{"formula": "TlInSe2", "sg": "R-3m", "case": "(0001) surface", "xc": "r2SCAN+rVV10", "remark": "may be polar", "surface energy [J/m2]": 0.62}
{"formula": "silver selenide", "sg": "Pnma", "lab value": "Ag2Se (P212121): volume 19.80 Å³/atom (diffraction)", "xc": "r²SCAN", "volume [Å³/atom]": 20.4}
{"formula": "PbTi(BO3)2", "sg": "R-3", "xc": "r2SCAN+rVV10, harmonic", "lowest optical phonon at Γ (negative if imaginary) by r2SCAN [cm⁻¹]": 82, "highest phonon at Γ without the LO shift by r2SCAN [cm⁻¹]": 1230, "lowest phonon among the waves that double the cell (negative if imaginary) by r2SCAN [cm⁻¹]": 46, "most imaginary phonon (negative, or 0 if there is none) by r2SCAN [cm⁻¹]": 0, "top of the phonon spectrum by r2SCAN [cm⁻¹]": 1374, "mean phonon frequency by r2SCAN [cm⁻¹]": 503}
{"formula": "Ba2VO4 (barium vanadium oxide)", "sg": "P21/c", "xc": "r2SCAN+U", "swelling on filling with Li [%]": 1.7, "mean voltage on filling with Li [V]": 0.38, "energy above rivals once filled with Li [meV per atom]": 47, "Li atoms taken up per formula unit": 1, "mean binding energy of Li in the voids [eV]": 0.38}
{"formula": "CrB-type niobium monoboride", "xc": "r²SCAN", "formation energy [eV/atom]": -0.85}
{"formula": "NaYS2", "sg": "R-3m", "xc": "r²SCAN", "density [g/cm³]": 3.22, "energy above competing phases [meV/atom]": -163, "cohesive energy [eV/atom]": 4.92}
{"formula": "Zr5S2", "sg": "C2/c", "case": "(11-1) surface", "xc": "r²SCAN", "work function [eV]": 3.28}
{"formula": "S2Br2", "sg": "Aea2", "xc": "DD-r2SCANH with spin-orbit coupling", "excess of the least direct gap over the band gap by DD-r2SCANH [eV]": 0.19}
{"formula": "antiperovskite Mg3NSb", "xc": "AFQMC on the volume (with the RPA's size correction and r2SCAN's curve)", "bulk modulus by AFQMC [GPa]": 85.4, "volume by AFQMC [Å³ per atom]": 16.36}
{"formula": "ZnAs", "sg": "Pbca", "lab value": "volume 19.46 Å³/atom (100 K, diffraction)", "xc": "r²SCAN", "volume [Å³/atom]": 19.4}
{"formula": "H2MgO10P2Sb2", "sg": "P1", "xc": "diffusion Monte Carlo on cohesion (with LDA's fixed nodes)", "cohesive energy by diffusion Monte Carlo [eV per atom]": 4.65}
{"formula": "orthorhombic silicon phosphide", "sg": "Cmc21", "lab value": "formation enthalpy -61.9 kJ/mol (298 K)", "xc": "r2SCAN+rVV10", "formation energy [eV/atom]": -0.17}
{"formula": "MoFeP (molybdenum iron phosphide)", "sg": "Pnma", "xc": "r²SCAN", "remark": "the crystal is unstable", "energy given off on taking up solid S [eV per S atom]": 1.36}
{"formula": "SmBiS3 (samarium bismuth sulfide)", "sg": "Pnma", "xc": "r²SCAN", "remark": "4f levels left out", "calculated band gap [eV]": 1.85}
{"formula": "Ba2RhGe (barium rhodium germanide)", "sg": "P21/m", "xc": "r²SCAN", "volume [Å³/atom]": 31.5}
{"formula": "V8Cr", "sg": "I4/mmm", "case": "(101) surface", "xc": "r²SCAN", "surface energy [J/m2]": 2.61}